Crystal  Symmetry  System  Theory  Remark  Result  measured
magnesium aluminum oxide MgAl2O4  R3m, #160  -  HSE  -  net magnetization 0.00 μB/atom  -
Na2CoCrO4  Imma  -  r²SCAN  -  atomic volume 9.5 Å^3/atom  -
lanthanum copper sulfide LaCu3S3  Cmcm, #63  -  GGA-PBE  -  E_form -0.87 eV atom⁻¹  -
AsP3S4  R3m, #160  -  r²SCAN+D4  -  E_form 0.02 eV atom⁻¹  -
potassium molybdenum chloride K3Mo2Cl9  R3, #146  -  r²SCAN  -  theoretical E_gap 2.33 eV  -
silver palladium sulfide AgPd3S4  Pm-3n, #223  -  r²SCAN  -  bulk modulus K 114 GPa  -
cesium sodium gallium phosphide Cs2NaGaP2  Ibam, #72  -  r²SCAN+rVV10  -  atomic volume 28.6 Å^3/atom  -
radium gadolinium bismuth oxide Ra2GdBiO6  P63mc, #186  -  r²SCAN  the crystal is unstable  ΔE for O2 release 2.42 eV per molecule  -
rubidium thallium selenide RbTlSe2  I4/mcm, #140  -  GGA-PBE  -  atomic volume 33.3 Å^3/atom  -
Pb2OF2  P42/nmc, #137  -  r²SCAN+rVV10  -  ρ_calc 8.35 g cm⁻³; energy relative to competing phases -1 meV per atom; cohesive energy of the solid 4.23 eV atom⁻¹  density = 8.16 g/cm³ (single crystal, measured density)
AlAsO4  F-43m, #216  -  GGA-PBE  -  E_form -1.92 eV atom⁻¹  AlAsO4 (P3121): formation enthalpy = -1431.1 kJ/mol (298.15 K)
CsOsO4  I41/a  -  r²SCAN  -  ρ_calc 4.96 g cm⁻³; energy relative to competing phases -16 meV per atom; cohesive energy of the solid 4.76 eV atom⁻¹  -
scandium hafnium phosphide Sc3HfP  Pbcm, #57  -  r²SCAN  -  ρ_calc 5.38 g cm⁻³; energy relative to competing phases 122 meV per atom; cohesive energy of the solid 4.96 eV atom⁻¹; N(E_F) 0.93 per eV per atom  -
Pb2MnSiO6  C2/c  -  r²SCAN+U  -  site magnetic moment (max.) 2.60 Bohr magnetons; J_s 0.00 T; energetic preference for ferromagnetism over the lowest-lying alternative ordering -1 meV per magnetic atom  -
cesium yttrium tungsten oxide CsYW2O8  P4/nnc, #126  -  HSE  -  atomic volume 16.2 Å^3/atom  -
zinc chloride ZnCl2  I-42d, #122  -  r²SCAN+rVV10  -  net magnetization 0.00 μB/atom  -
bismuth cadmium iodide BiCd3I3  R3m, #160  -  r²SCAN+rVV10  -  E_form -0.39 eV atom⁻¹  -
Na2Si3O7·H2O  P21/c, #14  -  r²SCAN+rVV10  -  E_form -2.48 eV atom⁻¹  -
intermetallic Rb4Sn  Im-3m, #229  -  r²SCAN  -  E_form -0.03 eV atom⁻¹  -
rubidium cobalt fluoride RbCoF4  P4/mbm, #127  -  r²SCAN+U  -  ρ_calc 4.06 g cm⁻³  -
MnHPO4  Cc, #9  -  r²SCAN+U  -  site magnetic moment (max.) 4.26 Bohr magnetons; J_s 0.00 T; energetic preference for ferromagnetism over the lowest-lying alternative ordering -5 meV per magnetic atom  -
thallium tantalum sulfide Tl3TaS4  R3c, #161  -  GGA-PBE  -  ρ_calc 5.25 g cm⁻³; energy relative to competing phases -74 meV per atom; cohesive energy of the solid 4.01 eV atom⁻¹  -
AgICl8  C2/c  -  GGA-PBE  -  atomic volume 37.8 Å^3/atom  -
FeAsO4  P3121, #152  -  r²SCAN  -  atomic volume 14.8 Å^3/atom  FeAsO4 (P21/c): volume = 12.36 Å³/atom (diffraction)
cesium thulium sulfide CsTmS2  R-3m, #166  -  r²SCAN+rVV10  -  E_form -2.17 eV atom⁻¹  -
CoGaS3  Cmc21  -  r²SCAN+rVV10  -  ρ_calc 3.64 g cm⁻³; energy relative to competing phases 189 meV per atom; cohesive energy of the solid 3.94 eV atom⁻¹  -
CdCl2  R-3m  -  HSE  -  theoretical minimum direct band gap 5.05 eV  band gap = 6.4 eV (single crystal, near-normal-incidence reflectance)
cesium lutetium chloride Cs3LuCl6  I4/m, #87  -  an optimally tuned hybrid with spin-orbit coupling  -  theoretical E_gap 8.53 eV  -
SrB2C4  Amm2, #38  -  r²SCAN  -  net magnetization 0.00 μB/atom  -
rubidium sodium hafnium fluoride RbNaHfF6  P4/nmm, #129  -  r²SCAN  -  ρ_calc 4.18 g cm⁻³; energy relative to competing phases 11 meV per atom; cohesive energy of the solid 5.17 eV atom⁻¹  -
MnBe2  P63/mmc  no spin  r²SCAN  -  ρ_calc 4.91 g cm⁻³; cohesive energy of the solid 3.71 eV atom⁻¹; N(E_F) 0.638 per eV per atom  MnBe2 (P63/mmc): density = 4.494 g/cm³ (X-ray density)
Ba2AuAs  Pmn21  -  r²SCAN  -  ρ_calc 6.79 g cm⁻³; energy relative to competing phases 55 meV per atom; cohesive energy of the solid 3.70 eV atom⁻¹  -